With DFT (PBEsol), we obtain for an isolated sheet of PbTiCl3I3 (isotropic in-plane strain of -1.6%) an ionization potential (IP) of 6.29 eV.
In the lab, Mg0.75Cd0.25 (P63/mmc) shows a Debye temperature of 290 K (measured at about half the Debye temperature). With PBE+U, we obtain for cubic ordered Mg0.75Cd0.25 (Pm-3m, No. 221) a stiffness matrix element C44 of 20.04 GPa, a νH of 0.327, a speed of sound (longitudinal, polycrystalline) of 4.140 km s⁻¹, a S-wave velocity of the polycrystalline material of 2.100 km s⁻¹ and a Debye temperature from elastic constants of 249.6 K.
When Mg0.25Zn0.75O (alloy, wurtzite, P63mc) is measured, the band gap is 3.8 eV (film, 300 K, optical absorption). Calculations on orthorhombic ordered Mg0.25Zn0.75O (Amm2, No. 38) (uniaxial strain ε = +0.75% along [001]) with DFT-LDA yield a calculated direct band gap of 1.196 eV.
Calculations on tetragonal ordered Mg0.5Cd0.5Te (P-4m2, No. 115) with GW (G0W0 from PBE) yield a calculated energy gap of 2.50 eV.
Calculations on an isolated sheet of GeTe with DFT (PBEsol) yield a mh* (harmonic average over directions) of 0.075 m_e.
Measurements on AlN (F-43m) find a band gap of 5.34 eV (zincblende). Calculations on cubic AlN (F-43m, No. 216) with HSE06@PBE yield a calculated energy gap of 4.62 eV.
In the lab, TaN (P6/mmm) shows a volume of 11.28 Å³/atom (diffraction). With DFT (r2SCAN), we obtain for zinc-blende TaN (F-43m, No. 216) a cell volume per atom of 13.3 Å^3/atom.
With DFT (PBE), we obtain for CdHg2Zn5Se8 (Pm) a conduction-band effective mass of 0.08 m_e.
Calculations on half-Heusler MgAuSn with DFT (PBEsol) yield a mean density of states in a window of roughly ±0.2 eV centred on EF of 0.334 states/eV per atom and a Fermi velocity averaged over the Fermi surface of 10.35 10⁵ m/s.
With DFT (PBEsol), we obtain for tetragonal Sc3GaAlN5 (I4mm, No. 107) (remark: doubtful: the gap is so narrow that the bands may be inverted) a mh* (harmonic average over directions) of 0.304 m_e.
As measured, ScAlO3 (perovskite, Pnma) has a density of 4.28 g/cm³. With DFT (PBE), we obtain for ScAlO3 (R32) (R3 order with 43% unlike pairs) a calculated density of 3.853 g/cm^3 and an avg. NN distance rNN of 1.972 Å.
Calculations on rhombohedral Na2Li2OSe (R3m, No. 160) with DFT (PBEsol) (remark: without LO-TO splitting) yield a maximum zone-center phonon frequency (no LO-TO splitting) of 442 cm^-1.
Calculations on hcp Cd (external pressure of 1.5 GPa) with DFT (r2SCAN) yield a mean density of states in a window of roughly ±0.2 eV centred on EF of 0.201 states/eV per atom and a Fermi velocity averaged over the Fermi surface of 15.11 10⁵ m/s.
With Stillinger-Weber (force field), we obtain for HgZnSe2 (P3m1) a lowest zone-center optical phonon frequency (negative if imaginary) of 56.37 cm^-1.
With DFT (r2SCAN), we obtain for RuNiSi2 (P21) (-2% uniaxial strain along [010]) a strain-induced change in total energy of 3.710 meV/atom and an axial stress under uniaxial loading (tensile positive) of -5.006 GPa.
With DFT (PBE), we obtain for RuNbO4 (Cmmm) a mean density of states in a window of roughly ±0.2 eV centred on EF of 0.659 states/eV per atom.
With rev-vdW-DF2, we obtain for tetragonal MgSnO2 (P4/nmm, No. 129) a unit-cell parameter a of 3.941 Å, a lattice parameter c of 8.968 Å, a calculated density of 4.173 g/cm^3 and an avg. NN distance rNN of 2.125 Å.
Calculations on AlGaP2 (P-4m2) with DFT-LDA yield a lowest zone-center optical phonon frequency (negative if imaginary) of 116.8 cm^-1.
Experimentally, GaSb (zinc blende, F-43m) has a highest zone-centre phonon of 225.6 cm⁻¹ (Raman scattering). With r²SCAN+D3(BJ), we obtain for wurtzite GaSb (P63mc, No. 186) (remark: without LO-TO splitting) a maximum zone-center phonon frequency (no LO-TO splitting) of 228 cm^-1.
With DFT (PBE), we obtain for tetragonal Pt5InAs (P4/mmm, No. 123) (biaxial ε∥ = +2%, (100) plane) a cell volume per atom of 17.1 Å^3/atom.
With DFT (PBE), we obtain for trigonal La2YLuO6 (P3m1, No. 156) (uniaxial strain ε = +1.5% along [11-20]) a cell volume per atom of 14.9 Å^3/atom.
With DFT (PBEsol), we obtain for Li4TeSeO8 (Amm2) (+3% biaxial strain in the (001) plane) a conduction-band effective mass of 0.71 m_e.
Experimentally, unstrained BN (P-6m2) has an optical gap of 6.04 eV (deep-UV cryogenic micro-photoluminescence of the exciton). Calculations on hexagonal BN (P-6m2, No. 187) (uniaxial strain ε = -0.5% along [11-20]) with GW (G0W0 from PBE) yield a calculated energy gap of 5.80 eV.
Experiment gives unstrained BaTiO3 (Pm-3m) a band gap of 3.41 eV (thermal gap from high-temperature equilibrium conductivity (above 600 C), conductivity minimum vs PO2). Calculations on cubic BaTiO3 (Pm-3m) (-1% uniaxial strain along [001]) with DFT (PBE) yield a calculated energy gap of 1.74 eV.